S4Sc3Y in Cmmm | DFT-r2SCAN | mean net atomic charge of Y from Bader analysis 1.74 e | mean net atomic charge of Sc from Bader analysis 1.62 e | mean net atomic charge of S from Bader analysis -1.65 e
CN3O4Sc8 in R-3m | DFT-r2SCAN | density of states at the Fermi energy 0.24 per eV per atom
Pd2Pt3Sc4 in C2/m | DFT-r2SCAN | scandium 3d density of states at the Fermi energy per eV per scandium atom 0.64 | palladium 4d density of states at the Fermi energy per eV per palladium atom 0.18 | platinum 5d density of states at the Fermi energy per eV per platinum atom 0.15
Fe4Ta in I4/m | DFT-r2SCAN | modulus of rigidity (G) 66.1 GPa | Young's modulus of elasticity 177 GPa | lateral contraction ratio ν 0.34 | crystallographic density Dx 10.5 g/cc | bulk modulus of elasticity 181 GPa | universal anisotropy index (5G_V/GR + KV/KR − 6) 0.23
GaNaRb2Sb2 in Ibam | r²SCAN+rVV10 | volume 34.1 Å³ per atom
O6ScSr2Zr in C2/m | DFT-r2SCAN | plasma frequency 1.51 eV | Fermi-surface rms average of vF 1.37 ×10⁵ m/s | ρλ 31.8 ×10⁻¹⁶ Ω m² | lowest Drude plasma frequency 1.39 eV | highest plasma frequency ωp in any direction 1.59 eV | ρλ product along the best axis 29.5 ×10⁻¹⁶ Ω m²
LaPSc in I4/mmm | DFT-r2SCAN | 11 component of the elastic stiffness tensor in Voigt notation 125 GPa | 12 component of the elastic stiffness tensor in Voigt notation 49.0 GPa | 13 component of the elastic stiffness tensor in Voigt notation 50.3 GPa | 33 component of the elastic stiffness tensor in Voigt notation 96.3 GPa | 44 component of the elastic stiffness tensor in Voigt notation 38.0 GPa | 66 component of the elastic stiffness tensor in Voigt notation 54.6 GPa
OsPtSb2Zr2 in I-42d | DFT-r2SCAN | splitting of the top two valence bands 0.00 eV
AgBe2F6Rb in C2/c | DFT-r2SCAN | ΔHf -2.97 eV atom⁻¹
Al3PtY in Pnma | DFT-r2SCAN | absorption cross section per unit volume of a small sphere in water from 400 to 700 nm 15 μm²/μm³ | absorption cross section per unit volume of a small sphere in water from 700 to 1350 nm 6.5 μm²/μm³
monoclinic tungsten diphosphide | DFT-HSE06 | calculated E_gap 0.00 eV; vs experiment: WP2 (Cmc21): band gap = 0 eV (a metal, no gap)
Br6LiRb2Ti in C2/m | r²SCAN+U+rVV10 | volume 29.7 Å³ per atom